First-principles data

Calculations on the (1 0 1) face of triclinic Pb3(BO3)2 (P-1) with band alignment in G0W0 (on r2SCAN's bands) (remark: a learned potential puts a cut that couldn't be used 0.06 J/m² lower) yield an E_vac − E_VBM at the G0W0 level of 6.28 eV and an E_vac − E_CBM (G0W0, most stable face) of 2.41 eV.
Calculations on a neutral Te vacancy in Ag2Te2Se (R-3m) with r2SCAN+rVV10 yield a total magnetic moment change ΔM upon vacancy formation of 0.00 μB.
Calculations on Ca2SnSe4 (Pnma) with DFT (r2SCAN) yield a net magnetic moment μ of 0.00 μB per atom.
Calculations on rhombohedral Co2Ge3Se3 (R-3) (NSP calculation) with r2SCAN+rVV10 yield a formation energy from the elements of -0.34 eV/atom.
With DFT (r2SCAN), we obtain for orthorhombic CaSc5Pd6 (Cmmm) a K0 of 105 GPa.
Calculations on the (1 3 1) face of orthorhombic VCr2C (Cmcm) (NSP calculation) with DFT (r2SCAN) yield a workfunction of 4.32 eV.
Calculations on rhombohedral Sr2Au6Si3 (R-3c) with DFT (r2SCAN) yield a formation energy from the elements of -0.47 eV/atom.
In experiments on ZnSnAs2 (I-42d), the volume is 25.04 Å³/atom (diffraction). Calculations on chalcopyrite ZnSnAs2 (I-42d) with r2SCAN+rVV10 yield an average volume per atom of 25.0 Å³ per atom.